First-principles data

Q: What does DFT-PBEsol give for TaCrC$_2$ (P4/mmm)?
A: The volume is 10 Å³/atom.

Q: What does DFT-PBEsol give for a (010)-oriented surface of Zn$_3$Hg$_2$S$_2$Te$_3$ (Imm2) (6.4 Å thick)?
A: The electron affinity is 4.3 eV.

Task: estimate the TM result for CoMoVTi (F-43m) (remark: doubtful).
Answer: mean Fermi velocity 2.314 10⁵ m/s

Q: What does DFT (r2SCAN) give for Mn on the Cd site (site 1 of 2) in CdBeMg$_2$S$_4$ (R3m) (1 out of 6)?
A: The substitution energy is -0.8 eV.

Task: estimate the SOGGA11 result for delafossite CoPdO$_2$ (R-3m).
Answer: density of states within about 0.4 eV of the Fermi level 0.333 states/eV per atom

Task: estimate the hybrid DFT (HSE06) result for a (100)-oriented surface of SnGe$_2$ (I-4m2) (hydrogen-terminated film, 4.2 Å thick).
Answer: computed band gap 1.7 eV

Q: What does hybrid DFT (HSE06) give for TaW3Mo8 (Immm) (remark: doubtful: it includes the strain energy of another functional's geometry)?
A: The energy of formation is -0.1 eV/atom.

Q: What does DFT-PBEsol give for Rh4CoAl5 (P4/mmm)?
A: The bulk modulus is 208 GPa.

Q: What does DFT (r2SCAN) give for Ge on the Si site (next to 3 Co, 5 Hf and 1 Si) in CoHf$_2$Si$_2$ (C2/m) (1 out of 12)?
A: The density of states within about 0.4 eV of the Fermi level is 0.561 states/eV per atom.

Task: estimate the rev-vdW-DF2 result for a (001)-oriented surface of Ag$_2$Au$_5$Pd$_2$ (C2/m) (8.1 Å thick).
Answer: work function 5.1 eV

Task: estimate the hybrid DFT (HSE06) result for K substituting for La in rhombohedral LaAlO3 (R-3c) (1 in 8).
Answer: computed widest gap near the Fermi level 5.279 eV and computed gap between filled and empty levels 0.000 eV
In the lab, undoped LaAlO3 (R-3c) shows a band gap of 5.6 eV (single crystal, optical measurement).

Q: What does PET-OMat-S (machine-learned potential) give for GaNi$_2$V (P4/mmm)?
A: The shear modulus (Hill average) is 73.74 GPa, the Young's modulus (Hill average) is 193.8 GPa, the elastic constant C11 is 250.1 GPa, the elastic constant C12 is 117.2 GPa, the elastic constant C13 is 147.2 GPa and the elastic constant C33 is 240.9 GPa.